tin tungsten oxide SnWO5 (space group No. 107), under 2 GPa pressure; DFT (PBEsol); volume per atom 18.2 Å3/atom
Mo2SSe3 (space group No. 187), ε_biax = -1.5% in the (0001) plane; GFN1-xTB (tight binding) (remark: doubtful: it relaxed to a cell whose proportions differ from the given one's by over 8%); volume per atom 19.1 Å3/atom
nitratine (sodium nitrate), -1% [11-20] uniaxial strain; DFT (PBEsol); volume per atom 12.4 Å3/atom; vs experiment: unstrained NaNO3 (R-3c): volume = 12.50 Å³/atom (diffraction)
InGaSTe (space group No. 6), ε_biax = +2.4% in the (001) plane; DFT (PBE); volume per atom 31.9 Å3/atom